formula, space group, system, theory, remark, result, measured
Si3C2Ge, P3m1, -, MACE-MPA-0 (machine-learned potential), -, formation enthalpy 0.04 eV atom⁻¹, -
TiSnBa2O6, Fm-3m, -, PBEsol, without LO-TO splitting, maximum zone-center phonon frequency (no LO-TO splitting) 739 cm-1, -
MgCdZn2O4, R3m, +2.25% biaxial strain in the (11-20) plane, MACE-MPA-0+D3(BJ) (machine-learned potential), -, atomic volume 13.4 Å³ per atom, -
GeGaInSe4, I-4m2, -, PBE, -, atomic volume 24.7 Å³ per atom, -
In4As3Sb, Amm2, (001) in-plane biaxial strain of -1.5%, PBEsol+D3, -, strain energy E_s 2.928 meV/atom; mean biaxial stress (tension positive) -1.071 GPa, -
Al2LuScO6, Pmma, at p = 4 GPa, PBEsol, -, calculated bandgap 3.71 eV, -
MoWO4, P-6m2, at p = 4 GPa, rev-vdW-DF2, -, atomic volume 10.9 Å³ per atom, -
Na3Ba3BiP2, P-6, +1.8% shear strain between [0001] and [11-20], PET-MAD-S 1.6+D3(BJ) (machine-learned potential), -, strain energy E_s 0.848 meV/atom; shear component of the stress tensor 0.486 GPa, -
AlGa3P4, Cm, (010) in-plane biaxial strain of -2%, HSE06@PBE, -, calculated bandgap 1.93 eV, -
rock-salt HfC, Fm-3m, -, RPBE, -, mean density of states in a window of roughly ±0.2 eV centred on E_F 0.139 states/eV per atom, -
PdCoNbY, Amm2, at p = 6 GPa, SCAN, -, mean density of states in a window of roughly ±0.2 eV centred on E_F 0.688 states/eV per atom; Fermi-surface average of v_F 3.349 10⁵ m/s, -
GeSi3O8, Immm, -4.5% [010] uniaxial strain, PBEsol, -, atomic volume 7.9 Å³ per atom, -
Al2CuNi, P2/m, (001) in-plane biaxial strain of +1%, EAM (force field), doubtful: it relaxed to a cell whose proportions differ from the given one's by over 8%, strain energy E_s 1.442 meV/atom; mean biaxial stress (tension positive) 1.616 GPa, -
AlBAs2, Cm, (001) in-plane biaxial strain of +1.5%, PBE, -, mean density of states in a window of roughly ±0.4 eV centred on E_F 0.163 states/eV per atom, -
PbAs2S4, Pnma, (010) in-plane biaxial strain of +0.75%, PBE, "doubtful: the k-points may have missed a band edge, or a crossing of bands", calculated bandgap 0.86 eV, -
Fe4MgCaO8, R3m, -, PBE+U, -, maximum site-projected spin moment 4.103 μB, -
PbSi4C2Ge3, R3m, -, rev-vdW-DF2, -, a-axis lattice constant 3.307 Å; lattice parameter c 55.60 Å; density ρ 5.311 g/cc; nearest-neighbor distance averaged over all atoms 2.168 Å; min. Pb–1NN distance 2.558 Å; longest Pb bond length in the first coordination shell 2.558 Å, -
cubic PbCsBr3, Pm-3m, -, CHGNet 0.3.0 (machine-learned potential), -, longitudinal sound velocity v_l (polycrystalline) 2.282 km/s; S-wave velocity of the polycrystalline material 0.859 km/s; elastic Debye temperature θ_D 82.35 K, -
HgCd4S5, R3m, -, Stillinger-Weber (force field), -, bulk modulus B 62 GPa, -
MgHgF3, Pm-3m, -, PBE, -, formation enthalpy -2.33 eV atom⁻¹, -
Ta2WMo2, I4mm, "+1.5% biaxial strain in the (001) plane, other dimensions held", WC, -, calculated bandgap 0.00 eV, -
Tl3ClBr2, P-6m2, (0001) in-plane biaxial strain of +1.2%, PET-MAD-S 1.6 (machine-learned potential), -, strain energy E_s 0.722 meV/atom; mean biaxial stress (tension positive) 0.266 GPa, -
Pt3Hg, Pm-3m, -, LDA, -, atomic volume 15.7 Å³ per atom, -
ScB2N3, Fmm2, on the lattice of AlB2N3, LAK, -, effective mass of electrons 0.69 m_e, -
Ga3AlO6, Cm, +3% biaxial strain in the (001) plane, LDA, -, strain energy E_s 18.99 meV/atom; mean biaxial stress (tension positive) 10.01 GPa, -
ScInSi2O7, C2/m, -, PBE, -, formation enthalpy -2.65 eV atom⁻¹, -
SnSiO4, P2, -, PBE, doubtful, hole eff. mass (directional harmonic avg.) 5.439 m_e, -
rock-salt ZrN, -, -, RPBE, without LO-TO splitting, maximum zone-center phonon frequency (no LO-TO splitting) 465 cm-1, -
LaPtMnGe2, P4/nmm, -, PBE, -, net spin moment 0.00 μB per atom, -
wurtzite MgSe, P63mc, -, WC, -, lowest zone-center optical phonon frequency (negative if imaginary) 60.71 cm-1, -
α-GeTe, R3m, -, PW91, -, calculated smallest valence-to-conduction band gap at the same k-point 0.758 eV, -
MnBi, P63/mmc, -, rVV10, -, atomic volume 23.7 Å³ per atom, volume 24.50 Å³/atom (diffraction)